compound & symmetry & case & functional & remark & E$_{f}$ [eV/atom] & expt. \\
\hline
AlScGa$_{6}$In$_{4}$N$_{12}$ & #8 & - & DFT (LDA) & doubtful: it includes the strain energy of another functional's geometry & -0.63 & - \\
tetragonal NaGaTe₂ & No. 122 & - & DFT (LDA) & - & -0.54 & - \\
RuOsP$_{4}$ & #14 & - & DFT-PBEsol & - & -0.66 & - \\
InLiCs$_{2}$Cl$_{6}$ & #225 & - & MACE-MPA-0 (machine-learned potential) & - & -1.77 & - \\
WMoS2Te2 & Cm & - & r2SCAN+rVV10 & doubtful: it includes the strain energy of another functional's geometry & -0.58 & - \\
Bi2Sb4Se3Te6 & C2/m & - & PET-OMat-S+D3(BJ) (machine-learned potential) & - & -0.23 & - \\
ZnMgO$_{2}$ & #166 & - & DFT-PBEsol & - & -2.08 & - \\
monoclinic Mg₆SeSTe₄ & No. 12 & - & DFT-r2SCAN & doubtful: it includes the strain energy of another functional's geometry & -1.14 & - \\
ReWS$_{3}$Te & #11 & freestanding sheet, 1 monolayer & r2SCAN+rVV10 & - & -0.45 & - \\
GaAlP$_{2}$O$_{8}$ & #5 & - & DFT-PBE & doubtful: it includes the strain energy of another functional's geometry & -2.32 & - \\
CrTiP & #189 & - & DFT-r2SCAN & doubtful: it includes the strain energy of another functional's geometry & -0.93 & - \\
Sn$_{2}$SSe$_{3}$ & #8 & freestanding sheet, 1 monolayer & PBE+D3(BJ) & - & -0.31 & - \\
LiSi$_{2}$N$_{3}$ & #36 & - & LAK & doubtful: it includes the strain energy of another functional's geometry & -1.32 & - \\
L11 CuPt & #166 & - & DFT-PBE & - & -0.16 & - \\
MoWSi$_{4}$ & #123 & - & DFT-PBE & doubtful: it includes the strain energy of another functional's geometry & -0.41 & - \\
PtNiGeSi & P21/m & - & DFT-r2SCAN & doubtful: it includes the strain energy of another functional's geometry & -0.47 & - \\
Ga$_{4}$In$_{2}$P$_{2}$Sb$_{3}$As & #1 & - & DFT-r2SCAN & - & -0.32 & - \\
Li4CaN2 & I41/amd & - & PBE+D3 & doubtful: it includes the strain energy of another functional's geometry & -0.63 & - \\
Sc4InN5 & I4/m & - & PET-OMAD-S (machine-learned potential) & - & -1.62 & - \\
NiPtMo & #44 & - & RPBE & doubtful: it includes the strain energy of another functional's geometry & -0.22 & - \\
In$_{3}$ScO$_{6}$ & #146 & - & DFT (LDA) & doubtful: it includes the strain energy of another functional's geometry & -2.31 & - \\
gold(III) oxide (Au$_{2}$O$_{3}$) & #43 & - & DFT-PBEsol & - & -0.12 & formation enthalpy -13 kJ/mol (by differential scanning calorimetry) \\
Pd3Pt2NiSiGe2 & Pm & - & revTPSS & doubtful: it includes the strain energy of another functional's geometry & -0.59 & - \\
Bi$_{6}$Te$_{5}$Se & #156 & - & DFT (LDA) & - & -0.20 & - \\
aragonite-type strontium carbonate & - & - & DFT-r2SCAN & doubtful: it includes the strain energy of another functional's geometry & -2.49 & formation enthalpy -1218 kJ/mol (strontianite, 298 K) \\
Zn6Te5Se & P-4m2 & - & DFT (LDA) & - & -0.46 & - \\
Fe4Co & C2/m & - & DFT-r2SCAN & doubtful: it includes the strain energy of another functional's geometry & 0.69 & - \\
InAl$_{3}$Ni$_{2}$Co$_{2}$ & #107 & - & PET-OMat-S (machine-learned potential) & - & -0.41 & - \\
Au3In & Pmmn & - & DFT-PBE & - & -0.14 & - \\
YLuCl6 & C2 & sheet, 1 layer & r2SCAN+D3(BJ)-ATM & - & -2.61 & - \\
Ti$_{2}$SiGe & #12 & - & DFT-PBEsol & - & -0.57 & - \\
GaZnAu & #189 & - & SevenNet-0 (machine-learned potential) & - & -0.19 & - \\